crystal & symmetry & system & observed & theory & remark & result \\
\hline
Cs1 F6 Na1 Pb1 & P312 & - & - & TM & - & calculated maximum gap around the Fermi energy 4.199 eV; calculated E$_{LUMO}$ − E$_{HOMO}$ 4.199 eV \\
BaPt3 & R-3m & (11-20) surface, 6.8 Å film & - & r2SCAN meta-GGA & - & workfunction 3.81 eV \\
Ni8 W1 & I4/mmm & - & - & r2SCAN meta-GGA & - & density of states N(E) averaged over approximately E$_{F}$ ± 0.2 eV 1.169 states/eV per atom \\
C6 Cr23 & Fm$\bar{3}$m & $\mathrm{Si_{C}}$ defect, 1 in 6 & - & r2SCAN meta-GGA & - & density of states N(E) averaged over approximately E$_{F}$ ± 0.4 eV 0.826 states/eV per atom \\
C2 P1 Sn1 Ta4 & - & slab cut parallel to the (11$\bar{2}$0) plane, about 8 Å thick (on the ordered crystal's own axes) & - & HSE03 & - & calculated band gap 0.00 eV \\
Ca4 Mg1 Se5 & R$\bar{3}$m & $\mathrm{Se_{i}}$[0] defect, 40-atom cell, from the pure elements & - & optB88-vdW & doubtful: it includes the strain energy of another functional's geometry & E$_{form}$ 1.87 eV \\
scheelite-type calcium molybdenum oxide & I4$_{1}$/a & (001) face, 11.3 Å film & bulk CaMoO4 (I41/a): band gap 4.76 eV (single crystal, optical absorption edge) & DFT (PBEsol) & - & calculated band gap 3.29 eV \\
Al4 Cu1 & R$\bar{3}$m & - & - & HSE06 hybrid DFT & - & density of states N(E) averaged over approximately E$_{F}$ ± 0.2 eV 0.297 states/eV per atom \\
anhydrous lithium hydroxide (LiOH) & P4/nmm & $\mathrm{Vac_{H}}$[0] defect, 24-atom cell & - & B1WC & - & calculated E$_{LUMO}$ − E$_{HOMO}$ 2.603 eV; net magnetic moment of the simulation cell (spin only) 1 Bohr magnetons; largest single-site spin moment (m$_{max}$) 0.719 Bohr magnetons \\
Bi1 Lu2 O2 & I4/mmm & (101) face, 7.2 Å film & - & MACE-MPA-0 (machine-learned potential) & - & γ$_{surf}$ 0.71 J/m2 \\
IrGeP & Pmn21 & - & - & PET-OMat-S (machine-learned potential) & - & G$_{VRH}$ 100.3 GPa; E$_{VRH}$ 249.3 GPa; Voigt-Reuss-Hill Poisson ratio ν$_{VRH}$ 0.243; polycrystalline longitudinal sound velocity 5.413 km s⁻¹; isotropic aggregate V$_{S}$ 3.155 km s⁻¹; θ$_{D}$ from elastic constants 411.4 K \\
Ag1 Hf2 Ta1 & Ama2 & - & - & DFT (PBEsol) & - & density of states N(E) averaged over approximately E$_{F}$ ± 0.4 eV 0.756 states/eV per atom; excess enthalpy over a mechanical mixture of Pm$\bar{3}$n Ta$_{3}$Ag and Pm$\bar{3}$n Hf$_{3}$Ag -17.68 meV per atom \\
Ge2 Nb2 Ti1 & P4/mbm & - & - & r2SCAN+rVV10 & - & density of states N(E) averaged over approximately E$_{F}$ ± 0.4 eV 0.370 states/eV per atom \\
AuCu3-type YTl3 & Pm-3m & (111) surface, 5.4 Å film & bulk YTl3 (L1_2, Pm-3m): band gap 0 eV (a metal, no gap) & sX-LDA & - & calculated band gap 0.00 eV \\
AsP & R-3m & sheet, 3 layers & - & r2SCAN+D3(BJ) & - & average nearest-neighbor distance ⟨d$_{NN}$⟩ 2.380 Å; thickness excluding van der Waals radii 8.923 Å; mean spacing of neighbouring layers 3.826 Å \\
SnPtS3Se & Cm & - & - & DFT-LDA & - & orientationally averaged effective hole mass (harmonic average) 0.688 m0 \\
Na2 O4 Rb1 Re1 & I$\bar{4}$ & - & - & MACE-MPA-0 (machine-learned potential) & - & E$_{f}$ -1.72 eV atom⁻¹ \\
2H-carborundum & - & - & band gap 3.2 eV (2H) & HSE06 hybrid DFT & - & calculated maximum gap around the Fermi energy 3.182 eV; calculated E$_{LUMO}$ − E$_{HOMO}$ 3.182 eV \\
Ta5W6Mo & Immm & neutral W vacancy (next to 2 Mo and 6 Ta), 24-atom cell, from the pure elements & - & rev-vdW-DF2 & doubtful: it includes the strain energy of another functional's geometry & E$_{form}$ 3.60 eV \\
Al1 Ir2 Zn1 & Fm$\bar{3}$m & (110) face, 6.3 Å film & - & DFT-LDA & - & workfunction 5.28 eV \\
Al2 As2 In1 N1 & Cm & (010) face, 7.5 Å film & - & r2SCAN meta-GGA & - & γ$_{surf}$ 0.53 J/m2 \\
Ge1 Ta2 & I4/mcm & (101) face, 8.0 Å film & - & r2SCAN meta-GGA & - & γ$_{surf}$ 2.21 J/m2 \\
Nb6MoCr & I4/mmm & - & - & DFT-LDA & - & density of states N(E) averaged over approximately E$_{F}$ ± 0.2 eV 1.049 states/eV per atom \\
Ag1 Sb1 Sn2 & R$\bar{3}$m & - & - & SCAN+rVV10 & doubtful: it includes the strain energy of another functional's geometry & E$_{f}$ 0.10 eV atom⁻¹ \\
Eu1 Ge2 Rh2 & I4/mmm & (100) face, 4.1 Å film & - & HSEsol & doubtful & density of states N(E) averaged over approximately E$_{F}$ ± 0.2 eV 0.401 states/eV per atom \\
Cu1 Pd3 Zn1 & Cmcm & (001) face, 6.1 Å film & - & HSE06 hybrid DFT & - & calculated band gap 0.00 eV \\
Ca2YAg & P4mm & neutral Y vacancy, 32-atom cell, from the pure elements & - & HSE06 hybrid DFT & doubtful: it includes the strain energy of another functional's geometry & E$_{form}$ 1.06 eV \\
Al3 Ta1 Ti2 & Cmmm & (010) face, 17.8 Å film & - & r2SCAN meta-GGA & - & γ$_{surf}$ 1.71 J/m2 \\
Ce1 K1 Se4 & P4/nbm & (100) face, 12.5 Å film & - & HSE06 hybrid DFT & - & largest single-site spin moment (m$_{max}$) 0.966 Bohr magnetons \\
MnCu3Al4 & P4/mmm & neutral Mn vacancy, 32-atom cell, from the pure elements & - & TM & doubtful: it includes the strain energy of another functional's geometry & E$_{form}$ 1.70 eV \\
PdSnSe4 & - & neutral Se-on-Sn antisite in a sheet, 36-atom cell & - & HSEsol & - & ionization potential 6.30 eV \\
Pd1 Te5 & P2/m & $\mathrm{In_{Pd}}$ defect, 1 in 4 & - & r2SCAN meta-GGA & - & substitutional energy 0.39 eV \\